GaAgSeS (Pmm2), superlattice, 1/1 stacking / TPSS / calculated band gap: 0.19 eV [expt.: GaAgSeS (alloy, I-42d): band gap 2.33 eV (nanostructure, UV-vis absorption edge extrapolation)]
cubic antiperovskite SnBa3O / LDA (VWN) / calculated band gap: 0.00 eV
ordered Hf0.5Zr0.5O2 (P21), superlattice, 4/4 stacking / DFT-HSE06 / electron effective mass: 1.21 m₀
Cr2Co2AlGa (Amm2), 1 + 1 superlattice / DFT-PBEsol / DOS near E_F (about ±0.4 eV): 0.914 states/eV per atom / spin polarisation near the Fermi level: 2.56 % / maximum spin magnetic moment on a single atom: 0.060 μ_B
Cr4In (I4/m) / AM05 (remark: not the ground state; doubtful) / 589 nm reflectivity: 66.30 % / n(589 nm): 4.707 / k at 589 nm: 4.827 / n(193 nm): 1.488 / k at 193 nm: 2.400
Ag2CuNiIn4 (P-6m2), 2 + 2 superlattice / MACE-MPA-0 (machine-learned potential) / cell volume per atom: 19.5 Å3/atom
CeSeCl (P4/nmm) / DFT-r2SCAN / magnetic moment per atom: 0.33 Bohr magnetons per atom
TiPt4 (R-3m) / DFT-HSE06 / cell volume per atom: 15.2 Å3/atom
L12 Pt3Co / DFT-PBEsol / DOS near E_F (about ±0.4 eV): 1.338 states/eV per atom / spin polarisation near the Fermi level: -42.56 % / maximum spin magnetic moment on a single atom: 1.903 μ_B / MCA energy (positive for easy-axis anisotropy): 0.000 meV per atom / MAE per unit volume (positive for easy-axis anisotropy): 0.000 MJ/m³ / μ_orb of the most magnetic element: 0.055 μ_B [expt.: ordered moment 1.64 μB (L1_2 ordered, for Co, bulk, chemically ordered, polarized neutron scattering); Co0.25Pt0.75 (alloy, disordered fcc, Fm-3m): magnetic anisotropy constant 0.25 MJ/m³ (perpendicular anisotropy energy, (111)-textured 200 Å-class film grown at 200 °C on Pt underlayer)]
PtPdSi (P4/nmm), superlattice, 1/1 stacking / DFT-r2SCAN / calculated density: 11.82 g cm⁻³ / average nearest-neighbour interatomic distance: 2.467 Å / cell parameter a: 3.950 Å / c lattice constant: 5.934 Å / average distance from Pt to its 10 nearest neighbors: 2.695 Å / average distance from Pd to its 10 nearest neighbors: 2.702 Å
NiSi (Pmmn) / DFT-PBEsol / DOS near E_F (about ±0.4 eV): 0.280 states/eV per atom
TiZrSi (P4/nmm), superlattice, 1/1 stacking / v2-sregTM / DOS near E_F (about ±0.4 eV): 0.847 states/eV per atom